First-principles data

| Formula | Symmetry | Case | Functional | Remark | Heat of formation [eV/atom] | expt. |
|---|---|---|---|---|---|---|
| ordered NbPSe0.75S0.25 | C2, #5 | - | PBEsol | - | -0.85 | - |
| PbCd3Se4 | Pm-3m, #221 | - | PET-OMAD-S (machine-learned potential) | - | -0.45 | - |
| ordered Mo0.5W0.5O3 | P4mm, #99 | - | WC | doubtful: it includes the strain energy of another functional's geometry | -2.05 | - |
| ordered Hf0.5Ti0.5O2 | Pc, #7 | - | PBEsol | doubtful | -3.32 | HfTiO4 (orthorhombic alpha-PbO2 type, disordered, Pbcn): formation enthalpy -2034 kJ/mol (powder, 298 K, oxide-melt solution calorimetry with tabulated oxide enthalpies) |
| Al3GaSb3Bi | Pmm2, #25 | - | PET-MAD-S 1.6 (machine-learned potential) | - | -0.18 | - |
| BiSb3S4Br4 | Pm, #6 | - | PBE+D3(BJ) | - | -0.66 | - |
| Th4As3PTe4 | I-42m, #121 | - | LDA | doubtful: it includes the strain energy of another functional's geometry | -1.18 | - |
| ordered InSb0.5As0.5 | P-4m2, #115 | - | PBE | - | -0.16 | - |
| β-FeB | Pnma | - | PBE | - | -0.36 | formation enthalpy -71.2 kJ/mol (powder, 298 K) |
| lanthanum scandate | C2/m, #12 | - | r2SCAN | - | -3.69 | - |
| TaSiC2 | P63mc, #186 | - | PBE | doubtful: it includes the strain energy of another functional's geometry | 0.07 | - |
| Zr2CN | C2/m, #12 | - | r2SCAN | doubtful: it includes the strain energy of another functional's geometry | -1.39 | - |
| GaZn3BN4 | Cc, #9 | - | PBE+D3(BJ) | - | -0.21 | - |
| B1 calcium telluride | - | - | PBEsol | - | -1.65 | formation enthalpy -263.6 kJ/mol (B1, 298.15 K) |
| MoRu | P-6m2 | - | PBEsol | - | 0.07 | - |
| VOBr | Pmmn | sheet, 1 layer | r²SCAN+rVV10 | doubtful: it includes the strain energy of another functional's geometry | -2.07 | - |
| Sb3GaSe3STe2 | Cm, #8 | - | rev-vdW-DF2 | - | -0.25 | - |
| NaAgP4Bi2Se12 | P1, #1 | - | PBE | - | -0.26 | - |
| B2 ruthenium aluminide | Pm-3m, #221 | - | PET-OMat-S (machine-learned potential) | - | -0.63 | formation enthalpy -0.643 eV per atom (give or take 0.017, by direct synthesis calorimetry) |
| PdNiGe2 | Pmn21, #31 | - | PET-OMat-S (machine-learned potential) | - | -0.33 | - |
| Ta3Nb5 | Pmmm | - | optB88-vdW | - | 0.00 | - |
| D024 Pd3Hf | P63/mmc, #194 | - | MACE-MPA-0 (machine-learned potential) | - | -0.87 | formation enthalpy -354 kJ/mol, or -0.9172 eV/atom (powder, direct synthesis calorimetry) |
| Ge4SOSeTe | Pm, #6 | - | SevenNet-l3i5 (machine-learned potential) | doubtful: it includes the strain energy of another functional's geometry | -0.31 | - |
| ordered AlP0.75As0.25 | Amm2, #38 | - | PBE | - | -0.59 | - |